Simulation summary

Compound & Space group & Functional & Remark & Heat of formation [eV atom⁻¹] & experiment \\
\hline
ordered Sn$_{0.25}$Si$_{0.25}$Ge$_{0.5}$ & Cm, No. 8 & PET-OMat-S (machine-learned potential) & - & 0.08 & - \\
δ′-dititanium nitride & - & PET-OMAD-S (machine-learned potential) & - & -1.48 & Ti2N (P42/mnm): formation enthalpy = -397.4 kJ/mol (handbook value quoted as experimental) \\
beta-titanium trichloride & - & PET-OMat-S (machine-learned potential) & doubtful: it includes the strain energy of another functional's geometry & -1.82 & TiCl3 (phase not stated): formation enthalpy = -172.3 kcal/mol (298 K, reduction equilibria) \\
Al$_3$Se$_2$S & Cm, No. 8 & PET-OMAD-S+D3(BJ) (machine-learned potential) & - & -0.69 & - \\
Sn$_3$HfO$_8$ & C222, No. 21 & SevenNet-l3i5 (machine-learned potential) & - & -2.06 & - \\
Ti$_4$LaPb$_2$NaO$_{12}$ & P-42m, No. 111 & SevenNet-0 (machine-learned potential) & - & -2.70 & - \\
Sc2O3 & P42/mcm & DFT-r2SCAN & - & -3.43 & Sc2O3 (Ia-3): formation enthalpy = -455.4 kcal/mol (298 K) \\
MoCrO$_6$ & P42$_1$2, No. 90 & DFT-PBEsol & - & -1.74 & - \\
Lu3NbO7 & Cmmm & DFT-PBE & - & -3.24 & - \\
NiFeAs$_6$ & C2/m, No. 12 & DFT-PBE & - & -0.24 & - \\
Ta$_2$Sc$_3$N$_3$O$_4$ & I-4m2, No. 119 & PW91 & doubtful: it includes the strain energy of another functional's geometry & -2.04 & - \\
ZrBi$_2$PbO$_6$ & R3, No. 146 & MACE-MPA-0+D3(BJ) (machine-learned potential) & - & -1.98 & - \\
RuV$_2$TaCN$_3$ & P3m1, No. 156 & DFT-PBE & - & -0.42 & - \\
WV$_3$S$_4$Se$_4$ & P-6m2, No. 187 & DFT (LDA) & doubtful: it includes the strain energy of another functional's geometry & -0.88 & - \\
ordered PtGe$_{0.25}$Si$_{0.75}$ & Cmc2$_1$, No. 36 & DFT-PBE & - & -0.59 & - \\
ordered Sn$_{0.1}$Ge$_{0.9}$ & R3m, No. 160 & DFT-PBEsol & - & 0.03 & - \\